Compound, Symmetry, System, Theory, Remark, ω_max(Γ) [1/cm], measured
Al4As3Sb, P3m1, on the lattice of Ga4As3Sb, GFN1-xTB (tight binding), without LO-TO splitting, 331, -
2H-AlCuO₂, "P6₃/mmc, #194", biaxially strained by -3.6% in the (112̄0) plane, r2SCAN+D3(BJ)-ATM, without LO-TO splitting, 926, "unstrained AlCuO2 (delafossite, R-3m): highest zone-centre phonon = 767 cm⁻¹ (powder, Raman spectroscopy)"